| crystal | symmetry | case | functional | remark | result | measured |
|---|---|---|---|---|---|---|
| ordered In₀.₂₅Ga₀.₆₂₅Al₀.₁₂₅N | P3m1 | under biaxial strain of -1.6% in the (0001) plane | GFN1-xTB (tight binding) | - | atomic volume 13.6 Å3/atom | - |
| γ-trisilicon tetranitride | Fd3̄m | - | DFT (PBE) | - | calculated E_g (direct) 3.381 eV | band gap 4.8 eV (cubic spinel, powder, soft X-ray absorption and emission spectroscopy) |
| ordered FeCo₂In₀.₅Al₀.₅ | R3̄m | - | DFT (PBEsol) | - | maximum site-projected spin moment 2.737 μB | - |
| Ga₂AlP₂As | P3m1 | - | WC | doubtful: it includes the strain energy of another functional's geometry | formation energy from the elements -0.41 eV/atom | - |